Rh5Pt4 (space group I4/mmm), (001) surface, 5.8 Å film
functional: PBEsol
remark: doubtful
density of electronic states g(E) within roughly 0.2 eV on either side of the Fermi level: 1.802 states/eV per atom

HfNb5C4 (space group C2/m)
functional: mBEEF
density of electronic states g(E) within roughly 0.2 eV on either side of the Fermi level: 0.383 states/eV per atom

TaWS₃Se (space group Pm), free-standing 2D crystal, 3L
functional: rVV10
density of electronic states g(E) within roughly 0.2 eV on either side of the Fermi level: 0.419 states/eV per atom

Ta₅Nb₄Pt, (110)-cut slab, around 9 Å thick, {110} surface in the parent cubic setting, substitutional Zr on the outermost Nb sites
functional: r2SCAN
density of electronic states g(E) within roughly 0.2 eV on either side of the Fermi level: 1.175 states/eV per atom

Au6CuIn2 (space group P42/mnm), (001) surface, 6.0 Å film
functional: optB88-vdW
remark: doubtful
density of electronic states g(E) within roughly 0.2 eV on either side of the Fermi level: 0.365 states/eV per atom

Ta₂Ru (space group I4/mmm), (001) surface, 9.7-Å-thick slab
functional: r2SCAN
density of electronic states g(E) within roughly 0.2 eV on either side of the Fermi level: 1.303 states/eV per atom

NbTi₂SiC₄ (space group P3m1), (112̄0) surface, 4.9-Å-thick slab
functional: HSE06
density of electronic states g(E) within roughly 0.2 eV on either side of the Fermi level: 0.173 states/eV per atom

MnCoGe (space group P6₃/mmc)
functional: r2SCAN
density of electronic states g(E) within roughly 0.2 eV on either side of the Fermi level: 0.387 states/eV per atom
degree of spin polarisation around E_F: -1.25 %
maximum local spin moment: 3.663 Bohr magnetons
observed: ordered moment = 2.4 μB (hexagonal Ni2In-type, for Mn, NMR)

r-TiAl₂, (001) surface, 18.1-Å-thick slab
functional: WC
density of electronic states g(E) within roughly 0.2 eV on either side of the Fermi level: 0.446 states/eV per atom

Nb₄W₃ (space group R3̄m), (0001) surface, 6.5-Å-thick slab
functional: TASK
density of electronic states g(E) within roughly 0.2 eV on either side of the Fermi level: 1.377 states/eV per atom

Ti₄IrCo (space group P4/mmm)
functional: r2SCAN+rVV10
density of electronic states g(E) within roughly 0.2 eV on either side of the Fermi level: 0.581 states/eV per atom
degree of spin polarisation around E_F: 3.53 %
maximum local spin moment: 1.228 Bohr magnetons

Sc₅MnCu₄ (space group P4/mmm), (101) surface, 12.5-Å-thick slab
functional: HSE06
density of electronic states g(E) within roughly 0.2 eV on either side of the Fermi level: 0.526 states/eV per atom
degree of spin polarisation around E_F: -6.72 %
maximum local spin moment: 3.838 Bohr magnetons

CrMn2Si (space group P4/mmm)
functional: r2SCAN
density of electronic states g(E) within roughly 0.2 eV on either side of the Fermi level: 0.513 states/eV per atom
average Fermi velocity: 2.877 10⁵ m/s
G_H: 145.7 GPa
Hill-averaged Young's modulus: 373.1 GPa
c11: 460.5 GPa
c12: 180.5 GPa

HfTi₂Se₆ (space group P3̄1m), free-standing 2D crystal, 2L
functional: vdW-DF3-opt1
density of electronic states g(E) within roughly 0.2 eV on either side of the Fermi level: 0.257 states/eV per atom

Au₂Cu₃Al₂, (001)-cut slab, roughly 13 angstroms thick, using the ordered phase's crystallographic axes
functional: PBEsol
density of electronic states g(E) within roughly 0.2 eV on either side of the Fermi level: 0.372 states/eV per atom

Ca2LaZn3 (space group P4/mmm)
functional: r2SCAN
density of electronic states g(E) within roughly 0.2 eV on either side of the Fermi level: 0.757 states/eV per atom